## tetragonal HgHf2 (space group I4/mmm)
Meep, on r2SCAN results
wire-grid extinction ratio at 365 nm: 32.9 dB
wire-grid transmittance at 365 nm: 66 %

## trigonal TiHg3S2F6 (space group P-3m1)
r2SCAN+U+rVV10 results
formation energy: -2.04 eV/atom

## trigonal strontium zinc tantalate (space group P-3m1), gap: own
MPB, on r2SCAN results
shortest wavelength at which a waveguide's dispersion is anomalous: 661 nm

## Na4GeO4 (space group P-1)
DFT-r2SCAN results
volume: 13.4 Å³/atom

## YMgPd (space group P-62m)
DFT-r2SCAN results
bulk modulus: 76 GPa

## orthorhombic CuLuSrSe3 (space group Cmcm)
ensemble Monte Carlo (on r2SCAN's valleys corrected by HSE06) results
fall of the electrons' velocity between the field of its maximum and twice that field: 28 %
maximum drift velocity of electrons: 0.94 10⁷ cm/s
field at which electrons reach 90% of their maximum velocity: 90 kV/cm
electron mobility along the field by Monte Carlo: 91 cm²/(V s)
field at the electrons' peak velocity: 110 kV/cm
mean energy of electrons at 20 kV/cm: 0.042 eV

## monoclinic Zn2Cd2Te3Se (space group C2)
Boltzmann equation in r2SCAN+rVV10 results
share of the lattice thermal conductivity that is tunnelling between modes at 300 K by the Boltzmann equation in r2SCAN: 1.81 %
ratio of the best direction's lattice thermal conductivity to the worst's at 300 K by the Boltzmann equation in r2SCAN: 1.07
lattice thermal conductivity in its worst direction at 300 K by the Boltzmann equation in r2SCAN: 4.46 W/(m K)
mean width of the phonons, as a share of their frequency, at 300 K by the Boltzmann equation in r2SCAN: 1.59 %
mean lattice thermal conductivity at 300 K by the Boltzmann equation in r2SCAN: 4.62 W/(m K)

## ErGaO3 (space group P63cm), (11-20) surface
DFT-r2SCAN results
surface energy: 0.99 J/m2

## tetragonal Al4PtNi3 (space group P4/mmm)
DFT-r2SCAN results
shear modulus: 65 GPa
Young's modulus: 175 GPa

## tetragonal InKTe2 (space group I4/mcm)
DFT-HSE06 results
volume: 35.4 Å³/atom
experiment: volume 33.78 Å³/atom (296 K, diffraction)

## tetragonal Zn2SiTe4 (space group I-42m)
DFT-HSE06 results
calculated least direct gap: 2.30 eV

## Zr4N3 (space group C2/m)
linear response in r2SCAN results
electron-phonon coupling λ: 0.46

## AgGaTeSe (space group I212121), (102) surface
r2SCAN+rVV10 results
surface energy: 0.44 J/m2

## monoclinic SnMgLa2O6 (space group P21/c)
PBE0 results
calculated band gap: 6.56 eV

## tetragonal HgNa2GeTe4 (space group I-42m)
DFT-r2SCAN results
formation energy: -0.51 eV/atom

## monoclinic NbZr3C (100) (space group C2/m)
DFT-r2SCAN results
work function: 3.70 eV